DFT results

DFT (r2SCAN) gives Sr_Rb in RbKCa2Sb2 (space group P4mm, no. 99) (1 in 4) a lattice constant a of 5.281 Å, a lattice constant c of 8.471 Å, a mean distance from the doped site to its nearest neighbour of 3.484 Å and a change in volume per atom of -2.342 %.
DFT (r2SCAN) gives W3Co2Al3 (space group P-62m) a lattice constant a of 6.957 Å, a lattice constant c of 2.721 Å, a density of 10.93 g/cm³, a mean distance to the nearest neighbour of 2.594 Å and a mean distance from Co to its 11 nearest neighbours of 2.613 Å.
DFT (r2SCAN) predicts that Nb3Mo2 (space group I4/mmm, no. 139) has a lattice constant a of 3.229 Å and a lattice constant c of 16.22 Å.
DFT (r2SCAN) gives Ga2B3P5 (space group Imm2) a lattice constant a of 3.436 Å, a lattice constant b of 17.56 Å and a lattice constant c of 4.876 Å.
DFT (r2SCAN) predicts that ZrInSb2 (space group Amm2, no. 38) has a lattice constant a of 4.325 Å, a lattice constant b of 4.032 Å and a lattice constant c of 11.52 Å.
DFT (r2SCAN) predicts that Sb_Pb in a sheet of PbFAt (1 in 8) has a lattice constant a of 4.260 Å, a height between the outermost atoms of 6.522 Å, a mean distance from the doped site to its 4 nearest neighbours of 3.098 Å and a change in area per atom of 1.045 %.
DFT (r2SCAN) predicts that W_Ge in diamond-cubic germanium (1 in 54) (remark: doubtful: a missing or small moment may come from starting with too little spin, or none) has a lattice constant a of 5.680 Å, a mean distance from the doped site to its 4 nearest neighbours of 2.452 Å and a change in volume per atom of 0.320 %.
DFT (PBEsol) predicts that Al_Cu in hcp copper (under +1.5% of biaxial strain in the (0001) plane, 1 in 36) has a lattice constant a of 2.562 Å, a lattice constant c of 4.099 Å, a mean distance from the doped site to its 12 nearest neighbours of 2.556 Å and a change in volume per atom of 0.010 %.
DFT (r2SCAN) gives Nb_Zr in Zr2N2Te (space group P-3m1, no. 164) (1 in 12) a lattice constant a of 3.693 Å, a lattice constant c of 7.053 Å, a mean distance from the doped site to its 4 nearest neighbours of 2.068 Å and a change in volume per atom of -0.753 %.
hybrid DFT (HSE06) gives Cs3CdH5 (space group I4/mcm) a lattice constant a of 8.445 Å and a lattice constant c of 12.75 Å. In experiments on it, a = 8.424, c = 12.592 Å.
DFT (PBEsol) gives In_Cr in cubic chromium nitride (1 in 16) (remark: not the ground state) a lattice constant a of 4.105 Å, a mean distance from the doped site to its 6 nearest neighbours of 2.160 Å and a change in volume per atom of 4.286 %.
hybrid DFT (HSE06) predicts that LaYO2Te (space group I4mm, no. 107) has a lattice constant a of 4.011 Å, a lattice constant c of 12.84 Å, a density of 6.228 g/cm³, a mean distance to the nearest neighbour of 2.524 Å and a mean distance from Y to its 4 nearest neighbours of 2.251 Å.
hybrid DFT (HSE06) predicts that Rb3LaCl6 (space group R-3) has a lattice constant a of 8.240 Å and a lattice constant c of 19.92 Å.
DFT (PBEsol) gives MnIr2Ga4 (space group C2/m, no. 12) a lattice constant a of 7.317 Å, a lattice constant b of 4.219 Å, a lattice constant c of 7.164 Å, a density of 11.47 g/cm³, a mean distance to the nearest neighbour of 2.522 Å and a mean distance from Mn to its 14 nearest neighbours of 2.758 Å.
DFT (r2SCAN) gives W substituting for Sc in NiAs-type ScTe (space group P63/mmc) (12.5% W) a lattice constant a of 4.014 Å, a lattice constant c of 7.065 Å, a mean distance from the doped site to its 6 nearest neighbours of 2.881 Å and a change in volume per atom of -4.090 %.
DFT (r2SCAN) gives Zr_Ti (12-fold site) in Ti3B2 (space group P4/mbm, no. 127) (1 in 18) a lattice constant a of 6.064 Å, a lattice constant c of 3.240 Å, a mean distance from the doped site to its 12 nearest neighbours of 2.710 Å and a change in volume per atom of 1.492 %.